First-principles data

crystal; space group; case; measured; theory; remark; result
Cs₂RbV₂F₉; P6₃/mmc; -; -; PBE+U; -; largest spin moment on one atom 1.890 μB
CdCuV₂O₇; C2; -; -; AM05; -; largest spin moment on one atom 0.571 μB
MgFe₂O₄; I4₁/amd; uniaxially strained by -2.4% along [100]; MgFe2O4 (spinel, Fd-3m): ordered moment 3.89 μB (for Fe, Fe3+ on tetrahedral A site, 14 mol% Mg on A sites, neutron diffraction); GGA-PBEsol; -; "largest spin moment on one atom 3.688 μB; energy relative to the unstrained cell 3.149 meV/atom; uniaxial stress, positive in tension -3.515 GPa"
perovskite RbMnF₃; Pm3̄m; (001)-plane biaxial strain: -4.5%, cell clamped out of plane; -; GGA-PBEsol; -; "largest spin moment on one atom 4.330 μB; mean in-plane stress, positive in tension -10.09 GPa"
CsErSe₄; P4/nbm; -; -; HSE06 hybrid DFT; not the ground state; largest spin moment on one atom 2.999 μB
fcc Ni; -; AFM, alternating (111) planes; Ni (Fm-3m): ordered moment 0.62 μB (for Ni, neutron scattering); DFT-LDA; -; largest spin moment on one atom 0.004 μB
Ba₂CaIrO₆; Fm3̄m; uniaxially strained by +2.4% along [001]; -; GGA-PBEsol; not the ground state; "largest spin moment on one atom 1.100 μB; energy relative to the unstrained cell 4.847 meV/atom; uniaxial stress, positive in tension 4.387 GPa"
H12CrN4Cl2I; C2/m; -; -; DFT-LDA; -; largest spin moment on one atom 3.116 μB
V₄Ni₄Si₇; I4/mmm; -; -; GGA-PBE; -; largest spin moment on one atom 0.330 μB
YFe₆Ga₆; Immm; -; YFe6Ga6 (alloy, I4/mmm): ordered moment 1.68 μB (for Fe, 15 K, neutron powder diffraction); GGA-PBE; -; largest spin moment on one atom 1.980 μB
VO₂; I4/m; at a pressure of 10 GPa; -; GGA-PBEsol; -; largest spin moment on one atom 0.993 μB
rutile NiF₂; P4₂/mnm; -; ordered moment 2 μB (tetragonal, for Ni, 23 K); mBJ; -; largest spin moment on one atom 1.858 μB
K₃FeSi₂O₇; P6₃/mmc; -; -; PBE+U; -; largest spin moment on one atom 4.380 μB
IrCuF₈; Imm2; uniaxially strained by -1.5% along [100]; -; GGA-PBE; -; largest spin moment on one atom 1.180 μB
FeNiO₂; C2/m; ε = +1% along [010], all other strain components zero; -; RPBE; -; "largest spin moment on one atom 3.466 μB; energy relative to the unstrained cell 0.855 meV/atom; uniaxial stress, positive in tension 2.138 GPa"
Sr₂CoCr₂O₆; I4/mmm; -; -; r2SCAN meta-GGA; -; largest spin moment on one atom 3.470 μB